Calculated properties

Crystal & Symmetry & System & Theory & Theoretical energy gap [eV] & observed \\
\hline
alpha-stannous sulfide & - & - & HSE06 hybrid DFT & 1.35 & band gap = 1.09 eV (orthorhombic (GeS-type, Pnma), single crystal, 300 K, optical absorption) \\
CsPN$_{2}$ & Fd$\bar{3}$m & - & HSE06 hybrid DFT & 4.27 & - \\
RuB2 & Pmmn & +0.5% biaxial strain in the (100) plane & r2SCAN+SOC & 0.00 & unstrained RuB2 (Pmmn): band gap = 0 eV (a metal, no gap) \\
Sr$_{3}$Fe$_{2}$O$_{5}$ & Immm & at 4 GPa & LDA+U & 0.00 & - \\
Pb2CdS2Se & P3m1 & - & HSE12 & 1.35 & - \\
SrPtAs$_{2}$O$_{8}$ & C2/m & - & GW (G₀W₀@r2SCAN) & 3.78 & - \\
MgHg$_{5}$Se$_{4}$Te$_{2}$ & P3m1 & +1% biaxial strain in the (0001) plane & GGA-PBEsol & 0.00 & - \\
In$_{3}$AlN$_{3}$Sb & P3m1 & - & HISS & 0.00 & - \\
RbNaCdS$_{2}$ & I$\bar{4}$m2 & - & HSE06 hybrid DFT & 2.57 & - \\
TiMo$_{3}$S$_{6}$Te$_{2}$ & P3m1 & - & DFT-LDA & 0.00 & - \\
ZnSn$_{3}$O$_{4}$ & Pmm2 & - & DFT-LDA & 0.41 & - \\
ordered Mg$_{0.5}$Hg$_{0.5}$O & R$\bar{3}$m & +2% uniaxial strain along [1-100], other dimensions held & DD-RSH-CAM & 4.26 & - \\
ZrNiSi & C2/m & - & HSE03 & 0.00 & - \\
BaSrSnS4 & Ama2 & - & HSE06 hybrid DFT & 3.63 & - \\
PbGe$_{2}$S$_{2}$Se & Cmc2$_{1}$ & - & DD-r2SCANH & 1.87 & - \\
CuBS2 & I-42d & +1% uniaxial strain along [110] & DFT-LDA & 1.56 & unstrained CuBS2 (I-42d): band gap = 3.61 eV (powder, UV-Vis diffuse reflectance) \\
IrSbP & P21/c & +3% biaxial strain in the (001) plane, other dimensions held & mTASK & 1.06 & - \\
Sc$_{2}$Cu$_{3}$Ga & R$\bar{3}$m & - & HSE06 hybrid DFT & 0.00 & - \\
Mo$_{2}$RuIr$_{5}$Al$_{4}$ & I4/mmm & +1.6% uniaxial strain along [100] & r2SCAN meta-GGA & 0.00 & - \\
MgTa$_{2}$Sn & P4/mmm & on the lattice of MgZr2Sn & HSE12s & 0.00 & - \\
InAsO2 & R-3m & on the lattice of InScO2 & SCAN & 0.00 & - \\
ordered Hf$_{0.5}$Zr$_{0.5}$VSi & I4mm & - & MS0 & 0.00 & - \\
Cs$_{2}$AuGaH$_{6}$ & Cm & - & GGA-PBEsol & 3.26 & - \\
Ba$_{2}$SrMn$_{2}$O$_{8}$ & R$\bar{3}$m & +1.5% biaxial strain in the (0001) plane, other dimensions held & HSE06 hybrid DFT & 3.40 & - \\